Calculated properties

Task: estimate the PBEsol result for ordered Ta0.375Nb0.625 (No. 123).
Answer: energy of formation 0.0 eV/atom

Task: estimate the r²SCAN+rVV10+SOC result for Sr2PdZn (No. 160).
Answer: volume 33 Å³/atom

Task: estimate the r²SCAN result for B2NP (No. 31) (-1.5% [010] uniaxial strain).
Answer: longest distance from N to its first shell of neighbours 1.722 Å and mean transverse strain 0.222 %

Q: What does HSE06 give for ZrRh2Cu (No. 123)?
A: The lowest optical phonon at the zone centre (negative if imaginary) is 141.2 cm⁻¹.

Task: estimate the LDA result for CaNi4O8 (No. 166) (+1% (0001) biaxial strain).
Answer: density of states within about 0.4 eV of the Fermi level 0.542 states/eV per atom, spin polarisation near the Fermi level 21.25 % and largest spin moment on one atom 1.357 μB

Task: estimate the WC result for AgCu6Si (P-6m2).
Answer: density of states within about 0.2 eV of the Fermi level 0.303 states/eV per atom

Q: What does HSE06+D3(BJ) give for ordered CdBr0.75Cl1.25 (No. 6)?
A: The shear modulus (Hill average) is 10.98 GPa, the Young's modulus (Hill average) is 28.47 GPa, the highest zone-centre vibration of the computed cell is 232.5 cm⁻¹, the energy of mixing from CdBr2 and CdCl2 in the R-3m structure is 3.412 meV/atom and the Poisson's ratio (Hill average) is 0.297.

Task: estimate the PBEsol result for B2 PdIn.
Answer: bulk modulus 138 GPa

Task: estimate the PET-OMat-S (machine-learned potential) result for Ba2ZnNAs (P21/m).
Answer: lowest optical phonon at the zone centre (negative if imaginary) 54.02 cm⁻¹, mean lattice thermal conductivity at 300 K 1.869 W/(m K) and mean lattice thermal conductivity at 300 K with a single isotope of each element 1.879 W/(m K)

Task: estimate the r²SCAN result for GaAl2As3 (No. 20).
Answer: energy of formation -0.6 eV/atom

Q: What does r²SCAN give for Zr4GaZnC2 (No. 187)?
A: The energy of formation is -0.7 eV/atom.

Q: What does N12-SX give for MgScCu2Ag2 (No. 44)?
A: The theoretical band gap is 0.0 eV.

Task: estimate the HSE06 result for MgY3N (No. 221).
Answer: volume 23 Å³/atom

Q: What does rVV10 give for In2Sb2S3Se3 (R3m) (-1% biaxial strain in the (0001) plane)?
A: The lowest optical phonon at the zone centre (negative if imaginary) is 20.01 cm⁻¹.

Task: estimate the r²SCAN result for Cu2Ga (No. 164).
Answer: density of states within about 0.2 eV of the Fermi level 0.212 states/eV per atom

Task: estimate the RS-DDH+SOC result for Ag2InGaSe4 (I-4) (on the lattice of Ag2InGaS4).
Answer: theoretical smallest direct gap 1.313 eV
When unstrained AgGa0.5In0.5Se2 (alloy, I-42d) is measured, the band gap is 1.4 eV (optical transmission edge).

Task: estimate the PBEsol result for ordered Ga0.5Al0.5P0.5Sb0.5 (No. 115).
Answer: elastic constant C13 48.26 GPa, elastic constant C33 101.8 GPa, elastic constant C44 45.77 GPa, Poisson's ratio (Hill average) 0.263, Vickers hardness (empirical estimate) 5.618 GPa and longitudinal speed of sound in a polycrystal 5.212 km/s

Task: estimate the PBEsol result for TiTaCr4 (No. 216) (-1% (110) biaxial strain).
Answer: density of states within about 0.2 eV of the Fermi level 0.631 states/eV per atom, energy relative to the unstrained cell 3.056 meV/atom and mean in-plane stress, positive in tension -3.727 GPa

Q: What does PBEsol give for Zn3S2Te (No. 119) (uniaxial [001] strain of -1.5%, laterally clamped)?
A: The theoretical smallest direct gap is 1.203 eV.

Q: What does r²SCAN give for Cu3Zn2Al (Cmmm)?
A: The energy of formation is -0.2 eV/atom.

Task: estimate the r²SCAN result for HfCu3Se3S (R3m).
Answer: volume 23 Å³/atom

Q: What does HSE06 give for TaCoSn (No. 216) (using the VCoSn cell parameters)?
A: The net moment is 0.0 μB/atom.

Task: estimate the r²SCAN result for GaB4As3PSb (No. 1) (-0.8% [100] uniaxial strain).
Answer: energy relative to the unstrained cell 0.619 meV/atom and uniaxial stress, positive in tension -1.588 GPa

Task: estimate the PBEsol result for SrCaMn4Ge4 (Cmmm).
Answer: energy of formation -0.3 eV/atom